{"compound": "rock-salt PbTe", "space_group": "Fm-3m", "system": "(100) surface, ending in PbTe over PbTe, from the bulk band edges", "measured": "PbTe (Fm-3m): electron affinity 4.6 eV (photoemission)", "method": "r2SCAN+rVV10", "electron affinity [eV]": 3.80}
{"compound": "dehydroxylated pyrophyllite (Al2Si4O11)", "system": "(001) surface plane, 2 O termination above O, from the bulk band edges", "method": "DFT-HSE06", "electron affinity [eV]": 1.98}
{"compound": "Ag2GeTe2S(100)", "space_group": "Cmc21", "system": "Te termination above Ag, from the bulk band edges", "method": "DFT-HSE06", "electron affinity [eV]": 4.56}
{"compound": "Mn2Ba3O8(10-11)", "space_group": "R-3m", "system": "half a plane of Ba termination above Ba and O, from the bulk band edges", "method": "DFT-HSE06", "electron affinity [eV]": 1.08}
{"compound": "CoMgBaF6(111)", "space_group": "C2/c", "system": "F termination above Ba, from the bulk band edges", "method": "DFT-HSE06", "electron affinity [eV]": 1.05}
{"compound": "InLaO3(21-30)", "space_group": "P63cm", "system": "In0.5O (out of InLaO3) termination above half a plane of O, LaIn0.5O (out of LaInO), half a plane of O and InLaO3, from the bulk band edges", "method": "DFT-r2SCAN", "electron affinity [eV]": 3.04}
{"compound": "Ba6TeSe2S3", "space_group": "C2/m", "system": "(100) surface, ending in BaSeS over Ba, from the bulk band edges", "method": "r2SCAN+rVV10", "electron affinity [eV]": 2.26}
{"compound": "LaB2O4Cl(011)", "space_group": "P-1", "system": "O termination above BO, from the bulk band edges", "method": "DFT-r2SCAN", "electron affinity [eV]": 2.45}